First-principles data

Formula; Symmetry; Case; Theory; Cell volume per atom [Å³ per atom]; experiment
GaAsSe; Pbam, No. 55; -; r2SCAN; 25.8; -
K18SbP5; P-6m2; -; r²SCAN+rVV10; 35.5; -
NbC; P6₃/mmc, No. 194; ISPIN = 1; r2SCAN; 11.4; NbC (Fm-3m): volume 11.16 Å³/atom (diffraction)
LaVF₇; P1̄, No. 2; -; r²SCAN+U+rVV10; 14.5; -
Ta₁₂CrGa₅C₆; P6̄2m, No. 189; -; PBEsol; 13.9; -
Si3S7; P-3m1; -; r²SCAN+rVV10; 29.3; -
WNi₃P₄; P6̄m2, No. 187; -; r²SCAN+rVV10; 12.9; -
KAcGe; Pnma, No. 62; -; r2SCAN; 37.1; -
Ru₇C; R3̄m, No. 166; ISPIN = 1; r2SCAN; 12.6; -
Li₃Te₂; C2, No. 5; -; r2SCAN; 24.4; -
MgV₃Si₂O₈; Cmcm, No. 63; -; r²SCAN+U; 9.8; -
RbSmGaH₇; I4/mmm, No. 139; -; r2SCAN; 16.7; -